DFT results

[DFT-PBEsol] antifluorite sodium sulfide, (110) slab, slab thickness = 13.9 Å: calculated bandgap energy = 2.19 eV
[DFT-PBE] tetragonal hafnium oxide, (100) slab, slab thickness = 7.1 Å: calculated bandgap energy = 3.81 eV; vs measured: HfO2 (phase not stated): band gap = 5.6 eV (approximate, gate dielectric)
[DFT (LDA)] lanthanum oxyiodide in P4/nmm, atomically thin sheet, 1-layer: calculated bandgap energy = 3.78 eV; vs measured: bulk LaOI (P4/nmm): optical gap = 4.82 eV (powder, diffuse reflectance edge)
[PBE0] Zn4Sn4SbP7 in P1: calculated bandgap energy = 1.86 eV
[DFT-r2SCAN] CaMg4Y in P-6m2: calculated bandgap energy = 0.00 eV
[HSE06@PBE] Si3C2Ge in C2, (100) surface, 14.9 Å film: calculated bandgap energy = 0.75 eV
[HSE06@PBE] GeSiO4 in P21, (001) slab, slab thickness = 14.0 Å: calculated bandgap energy = 4.60 eV
[DFT-PBEsol] Nb2As3P in Cm, (010) slab, slab thickness = 10.0 Å: calculated bandgap energy = 0.00 eV
[GW (G₀W₀@PBE)] K2TaNbO6 in Fm-3m: calculated bandgap energy = 2.93 eV; vs measured: KTa0.5Nb0.5O3 (alloy): band gap = 3.6 eV
[HSE06@PBE] InGaN2 in Pmn21, (100) surface, 6.7 Å film: calculated bandgap energy = 1.92 eV; vs measured: In0.5Ga0.5N (alloy, wurtzite, P63mc): band gap = 1.75 eV (film, 295 K, optical absorption)
[AM05] YHO2 in Pmn21: calculated bandgap energy = 4.83 eV
[DFT-PBEsol] NbVO5 in Cm, (010) surface, 7.4 Å film: calculated bandgap energy = 1.93 eV
[DFT-HSE06] HfZrS4 in C2/m: calculated bandgap energy = 1.73 eV
[HSE06@PBE] GaAl3N4 in Cm, (010) slab, slab thickness = 7.8 Å: calculated bandgap energy = 3.72 eV; vs measured: Al0.75Ga0.25N (alloy, wurtzite, P63mc): band gap = 5.25 eV (film, 300 K, deep-UV photoluminescence)
[DFT (LDA)] InGaO3 in R-3: calculated bandgap energy = 1.91 eV; vs measured: InGaO3 (β-Ga2O3 type, C2/m): band gap = 3.3 eV (approximate)
[PBEsol0] CdHgTe2 in P-4m2: calculated bandgap energy = 1.39 eV